{"formula": "hexagonal YAlO3", "sg": "P63/mmc", "measured": "volume 12.34 Å³/atom (diffraction)", "xc": "optB86b-vdW", "volume per atom [Å^3/atom]": 12}
{"formula": "Li2WO6Te", "sg": "P21/c", "xc": "r2SCAN meta-GGA", "cohesive energy E_coh [eV atom⁻¹]": 5.06}